{"formula": "rhombohedral Pb3Si13", "sg": "R3m, No. 160", "case": "uniaxial [0001] strain of -1.5%", "xc": "r2SCAN meta-GGA", "average volume per atom [A^3/atom]": 23.0}
{"formula": "hexagonal SnAlRu3Y", "sg": "P63/mmc, No. 194", "xc": "DFT (PBEsol)", "average volume per atom [A^3/atom]": 17.9}
{"formula": "rhombohedral Pb2CoMn3V2", "sg": "R3m, No. 160", "xc": "HSE12s", "average volume per atom [A^3/atom]": 13.6}
{"formula": "C10H8N6", "sg": "P21/c", "xc": "rVV10", "average volume per atom [A^3/atom]": 9.7, "measured": "volume = 10.30 Å³/atom (288 K, diffraction)"}
{"formula": "monoclinic Cd2Si2SbPAs2", "sg": "C2, No. 5", "xc": "DFT (PBEsol)", "average volume per atom [A^3/atom]": 24.3}
{"formula": "rhombohedral IrO3", "sg": "R-3c, No. 167", "case": "(11-20)-plane biaxial strain: -1%", "xc": "DFT (PBEsol)", "average volume per atom [A^3/atom]": 10.5}
{"formula": "chrysene (C18H12)", "case": "pressure: 1.5 GPa", "xc": "rVV10", "average volume per atom [A^3/atom]": 8.5, "measured": "C18H12 (C2/c) at ambient pressure: volume = 9.49 Å³/atom (125 K, diffraction)"}
{"formula": "orthorhombic Li2GeTe3", "sg": "Imm2, No. 44", "xc": "vdW-DF-C09", "average volume per atom [A^3/atom]": 30.4}
{"formula": "orthorhombic C2H6ISb", "sg": "Pbca, No. 61", "xc": "r2SCAN+D3(BJ)-ATM", "average volume per atom [A^3/atom]": 14.8}
{"formula": "cubic IrTi2", "sg": "Fd-3m, No. 227", "case": "(111)-plane biaxial strain: -1.2%", "xc": "DFT (PBEsol)", "average volume per atom [A^3/atom]": 15.9}
{"formula": "tetragonal Cu2Ti2GeSiSb2", "sg": "P-4m2, No. 115", "xc": "r2SCAN meta-GGA", "average volume per atom [A^3/atom]": 16.9}
{"formula": "C22H14N2O2S", "sg": "C2/c", "case": "+1.6% biaxial strain in the (100) plane", "xc": "rVV10", "average volume per atom [A^3/atom]": 10.5, "measured": "unstrained C22H14N2O2S (C2/c): volume = 10.67 Å³/atom (293 K, diffraction)"}